Calculated properties

## LaIr3 (#166)
vdW-DF-cx results
magnetization M: 0.00 μB per atom

## Y2C electride (#166)
revPBE+D3 results
cell volume per atom: 22.1 Å3/atom
experiment: volume = 22.71 Å³/atom (diffraction)